DFT results

Calculations on ScZrPSe (R3m) with PET-OMat-S (machine-learned potential) yield a bulk modulus B of 99 GPa.
With r2SCAN, we obtain for IrBiSb(100) surface (P2_1/c) (6.1 Å thick) a surface energy σ of 0.86 J/m^2.
With HISS, we obtain for a (100) film of Ti2Pd2Ag (about 15 Å thick (on the ordered crystal's own axes), with Ni for the outermost Pd) (remark: doubtful) a work function of 3.52 eV.
Calculations on MgScAu2Si2 (P-6m2) with PET-OMat-S (machine-learned potential) yield a bulk modulus B of 97 GPa.
With PBEsol, we obtain for CaMg5Se6(010) surface (C2/m) (17.6 Å thick) an ionisation energy of 5.00 eV.
Calculations on AuSnSb (Pbca) with r2SCAN yield a heat of formation of -0.12 eV/atom.
With PBEsol, we obtain for Ni5InTe (P4/mmm) a near-Fermi-level density of states (DOS, window half-width ≈ 0.4 eV) of 0.614 states/eV per atom.
With PBEsol, we obtain for a V_As (q = 0) center (next to 3 Ga and 1 In) in InGa3N2As2 (P3m1) (32-atom supercell) (remark: doubtful: the moment doesn't fit the electron count, so bands are partly filled on this k-mesh) a total spin magnetic moment of the cell of 1.103 Bohr magnetons and a max. atomic spin moment m_s of 0.096 Bohr magnetons.
Calculations on Pd8GaTe2 (P-1) with PBEsol yield a near-Fermi-level density of states (DOS, window half-width ≈ 0.4 eV) of 0.418 states/eV per atom.
With TASK, we obtain for U2SiGeO8 (C2) a total spin magnetic moment of the cell of 8 Bohr magnetons and a max. atomic spin moment m_s of 2.034 Bohr magnetons.
With OFR2, we obtain for TiVO3 (R3c) (remark: not the ground state) a magnetization M of 0.60 Bohr magnetons per atom.
With LDA, we obtain for AgTlO2(11-20) surface (R-3m) (6.9 Å thick) a work function of 5.68 eV.
Calculations on PbSn4Se5(100) surface (C2/m) (12.2 Å thick) with HSE06 (remark: doubtful: the cells may differ in a second way, such as a distortion that only some of them made, so their differences needn't come from the stated change) yield an ionisation energy of 5.27 eV.
Calculations on a Zn_Mg (q = 0) center in SrMg2Zn9 (C2/m) (36-atom supercell) with PBEsol yield a near-Fermi-level density of states (DOS, window half-width ≈ 0.4 eV) of 0.293 states/eV per atom.
With HISS+SOC, we obtain for the (110) surface of MgRhPdZn (F-43m) (6.4 Å film) a near-Fermi-level density of states (DOS, window half-width ≈ 0.2 eV) of 0.200 states/eV per atom.
Calculations on a (10-10) film of Sc3Ru2Ir (about 8 Å thick ({211} on the underlying cubic axes), with Co for the outermost Ir) with r2SCAN (remark: doubtful) yield a work function of 3.54 eV.
Calculations on a V_Pt (q = 0) center (7-fold site) in Ba3Pt7Pd2 (C2/m) (36-atom supercell) with r2SCAN yield an average outward displacement of the defect's nearest neighbors of 0.039 Å and a maximum displacement of a host atom from its unrelaxed position of 0.187 Å.
Calculations on Hf2Nb2VC5 (R3m) with r2SCAN yield a lattice parameter along the a axis of 3.177 Å and a cell parameter along the c axis of 38.65 Å.
With GW (G₀W₀@r2SCAN), we obtain for SrLa2ZrO6 (R3) a calculated widest band gap in the vicinity of the Fermi level of 5.767 eV and a calculated electronic gap between occupied and empty levels of 5.767 eV.
With PBEsol+DMFT, we obtain for infinite-layer SrCuO2 (P4/mmm) a largest long-lived d-shell local moment in the paramagnetic state of 0.164 Bohr magnetons and a maximum equal-time d-shell moment of 0.750 Bohr magnetons.
Calculations on monoclinic Y2O3 with r2SCAN+rVV10 yield a V/N of 13.6 Å3/atom. In the lab, Y2O3 (Ia-3) shows a volume of 14.89 Å³/atom (diffraction).
Calculations on CsNaPb2Br6 (R3) with r2SCAN yield a lattice parameter along the a axis of 7.953 Å and a cell parameter along the c axis of 20.88 Å.
With r2SCAN, we obtain for ScTi3(001) surface (Cmcm) (7.0 Å thick) a work function of 4.12 eV.
Calculations on Au substituting for Cu in ZrCuSi2 (P4/nmm) (1 in 8) with PBEsol yield a near-Fermi-level density of states (DOS, window half-width ≈ 0.4 eV) of 0.375 states/eV per atom.
With r2SCAN+rVV10, we obtain for a Pt_Rh center in Ca2RhNiGe2 (P-4m2) (sublattice concentration 1/4) (remark: doubtful: it includes the strain energy of another functional's geometry) an energy of substitution of -0.12 eV.
Calculations on S substituting for Te in Cu2CdGeSe3Te (Cm) (1 in 4) with r2SCAN+D3(BJ)-ATM (remark: doubtful: it includes the strain energy of another functional's geometry) yield an energy of substitution of -0.69 eV.
Calculations on CdHg3S2Te2 (R3m) with PBEsol yield a polycrystalline shear modulus in the Voigt-Reuss-Hill approximation of 13.94 GPa, a Young's modulus (Voigt–Reuss–Hill average) of 38.10 GPa, a stiffness matrix element C11 of 70.15 GPa, a stiffness matrix element C12 of 36.78 GPa, a stiffness matrix element C13 of 33.67 GPa and a stiffness matrix element C33 of 79.73 GPa.
Calculations on Te substituting for I (3-fold site) in Cs2Li3I5 (C2/m) (6.67% Te) with HSE06 yield a lattice parameter along the a axis of 16.80 Å, a lattice parameter b of 4.807 Å, a cell parameter along the c axis of 10.89 Å, a doped-site bond distance d_avg, averaged over the 3 nearest neighbours of 2.883 Å and a relative variation of the volume per atom of 0.583 %.
Calculations on a Ge_Sb center in SbTeSe (C2/m) (sublattice concentration 1/12) with r2SCAN yield an energy of substitution of 0.65 eV.
With r2SCAN, we obtain for CdHgZn3S5 (Pm) a V/N of 21.9 Å3/atom.
Calculations on a Mn_Mg (q = 0) center in Mg3MnN3 (P3) (42 atoms per supercell, pure elements as reference) with r2SCAN (remark: doubtful: it includes the strain energy of another functional's geometry) yield a defect formation enthalpy ΔH_f of 0.79 eV.
With MACE-MPA-0 (machine-learned potential), we obtain for YPdGa2Al4 (P4/mmm) a V/N of 18.5 Å3/atom.